crystal, symmetry, method, ε_elec from r2SCAN, experiment
GaHgLiTe3, No. 20, r2SCAN meta-GGA, 8.37, -
BaBr3Na, No. 62, r2SCAN meta-GGA, 3.08, -
Al2O9Ti3, No. 15, r2SCAN meta-GGA, 5.36, -
MgO (magnesium oxide), -, r2SCAN meta-GGA, 2.99, electronic permittivity 2.94 (rocksalt)
Bi2Ti4O11 (bismuth tetratitanate), No. 15, r2SCAN meta-GGA, 6.09, -
BN (boron nitride), No. 44, r2SCAN meta-GGA, 3.35, BN (F-43m): electronic permittivity 4.5
GeO6Sn2Ti, No. 160, r2SCAN meta-GGA, 6.54, -
AlCsSSe, No. 14, r2SCAN meta-GGA, 3.43, -
pyrostilpnite (silver thioantimonite), -, r2SCAN meta-GGA, 8.99, -
AlBP2, No. 122, r2SCAN meta-GGA, 9.00, -
O6Sn2Zr, No. 31, r2SCAN meta-GGA, 4.30, -
AgGaAl2Sb2Te2, P-4m2, r2SCAN meta-GGA, 9.70, -
K3V5O14 (potassium pentavanadate), No. 157, r2SCAN meta-GGA, 4.10, -
AlPSi, No. 31, r2SCAN meta-GGA, 8.92, -
B2O3 (boron oxide), No. 60, r2SCAN meta-GGA, 2.89, -
NaLi2Al3(N3)3N3, Pmn21, r2SCAN meta-GGA, 3.20, -